Compound	Space group	Case	Method	Remark	Result	measured
WC-type tantalum(IV) carbide(11-20)	P-6m2, No. 187	7.6 Å film	LDA	-	work function 4.2 eV	TaC (Fm-3m): work function = 3.93 eV (298 K)
fcc titanium	-	-	MEAM (force field)	-	volume 18 Å³ per atom	Ti (P63/mmc): volume = 17.66 Å³/atom (diffraction)
gallium aluminum indium nitride Ga<sub>3</sub>AlIn<sub>2</sub>N<sub>6</sub>	P31m, No. 157	(10-10) face, 9.9 Å film	PBEsol	-	calculated smallest direct gap 1.219 eV	-
indium aluminum oxide InAlO<sub>3</sub>	C2/m, No. 12	(001) face, 5.9 Å film	PBE+D3(BJ)	-	electron affinity 5.4 eV	-
sodium silver lithium sulfide NaAg<sub>3</sub>Li<sub>4</sub>S<sub>4</sub>	P-43m, No. 215	-	HSE06	-	calculated widest gap near the Fermi level 2.135 eV; calculated gap between filled and empty levels 2.135 eV	-
indium metal	Im-3m, No. 229	-	PBE+D3(BJ)	-	calculated band gap 0.0 eV	In (I4/mmm): band gap = 0 eV (a metal, no gap)
tantalum vanadium nitride TaVN	P4/nmm, No. 129	N<sub>i</sub> (q = 0), 24-atom cell	r²SCAN	-	density of states within about 0.4 eV of the Fermi level 0.401 states/eV per atom	-
titanium aluminum oxide Ti<sub>3</sub>AlO<sub>6</sub>	R3, No. 146	-	BLYP	doubtful: it includes the strain energy of another functional's geometry	energy of formation -3.1 eV per atom	-
potassium sodium hydride KNaH<sub>2</sub>	P4/mmm, No. 123	-	PBE0@PBE	-	calculated band gap 4.2 eV	-
titanium tantalum carbide TiTaC<sub>2</sub>	R-3m, No. 166	-	PBEsol	-	volume 10 Å³ per atom	-
α-sodium aluminum dioxide	-	under +1.2% of biaxial strain in the (0001) plane (on the ordered crystal's own axes)	PBE	-	lattice constant a 2.935 Å; lattice constant c 16.07 Å	NaAlO2 (α-NaFeO2 type, R-3m): a = 2.868, c = 15.88 Å (high-pressure form, synthesised at 110 kbar and 900 C)
D023 HfAl3	I4/mmm	Ta substituting for Hf, 1 in 10	r2SCAN+SOC	doubtful: it includes the strain energy of another functional's geometry	substitution energy 0.7 eV	-